DFT results

| Crystal | Space group | System | Theory | Remark | Computed maximum gap around the Fermi energy [eV] | Computed gap between the highest occupied and lowest unoccupied levels [eV] | experimental value |
|---|---|---|---|---|---|---|---|
| scheelite-type BaWO4 | I41/a | - | GLLB-SC | - | 7.175 | 7.175 | - |
| SnC | P63mc | neutral Cu_i, 32-atom cell | r2SCAN | - | 0.846 | 0.000 | - |
| Ba2OI2 | Ibam | - | RPBE | - | 2.941 | 2.941 | - |
| Ga6P5As | P3m1 | neutral As_Ga (site 2 of 6), 36-atom cell | HSE06 | - | 0.807 | 0.807 | - |
| MoSeTe | P-6m2 | - | PBE0@PBE | doubtful: the step to a band edge, which was taken from another method's bands, may not hold here | 1.734 | 1.734 | - |
| NaAlI4 | Pnma | Mg_Na, 1 in 4 | PBEsol | - | 2.325 | 0.107 | - |
| ordered In0.5Ga0.25Al0.25N | I-4 | - | mBJ | - | 1.871 | 1.871 | - |
| In2S3 | P61 | Al substituting for In (5-fold site), 1 in 12 | PBE | - | 1.793 | 1.793 | undoped In2S3 (I41/amd): band gap = 2.12 eV (powder, optical characterisation) |